DFT results

When rhombohedral Li₂RbSb (R-3m) is calculated with PBEsol+D3(BJ), the electron band mass is 0.20 m₀. When rhombohedral LaAlO$_{3}$ (R$\bar{3}$c) (biaxially strained by -1.5% in the (0001) plane) is calculated with MACE-MPA-0 (machine-learned potential), the V/N is 11 Å^3/atom. When unstrained LaAlO3 (R-3c) is measured, the volume is 11.05 Å³/atom (diffraction).